* monoclinic Bi$_2$Sb$_2$Sc$_2$Te$_9$ (Cm): PET-MAD-S 1.6+D3(BJ) (machine-learned potential) volume 32.7 A^3/atom
* tetragonal Cd$_2$Pb$_3$S$_5$ (I4/mmm): MACE-MPA-0 (machine-learned potential) volume 24.9 A^3/atom
* orthorhombic Cd$_2$Hg$_3$S$_2$Te$_3$ (Imm2): DFT-PBEsol volume 24.4 A^3/atom
* Pb4GeS5 (I4), -1.6% biaxial strain in the (001) plane: DFT-PBEsol volume 24.0 A^3/atom
* monoclinic BiCa$_2$Mg$_2$P$_2$SbSr$_2$ (Cm): DFT (r2SCAN) volume 29.1 A^3/atom
* akimotoite (MgSiO3) (R-3), -3% biaxial strain in the (11-20) plane: DFT-PBEsol volume 8.5 A^3/atom; vs experiment: unstrained MgSiO3 (R-3): volume = 8.75 Å³/atom (diffraction)
* triclinic Ag$_4$Al$_5$ (P$\bar{1}$): MACE-MPA-0 (machine-learned potential) volume 16.6 A^3/atom
* trigonal Ba$_3$FeO$_9$Sn$_2$ (P$\bar{3}$m1), ε_[11$\bar{2}$0] = -0.8%, uniaxial: DFT-PBEsol volume 13.3 A^3/atom
* hexagonal Ag$_6$CuSn$_2$ (P$\bar{6}$2m): SG4 volume 17.8 A^3/atom
* trigonal CGe$_4$Si$_7$ (P3m1): GFN1-xTB (tight binding) volume 20.9 A^3/atom
* antiperovskite Ba3SnO (Pm-3m), at 4 GPa: MACE-MPA-0 (machine-learned potential) volume 30.6 A^3/atom; vs experiment: Ba3SnO (Pm-3m) at ambient pressure: volume = 32.34 Å³/atom (diffraction)
* trigonal CdMgTe$_6$Zn$_4$ (P3m1): DFT (r2SCAN) volume 30.3 A^3/atom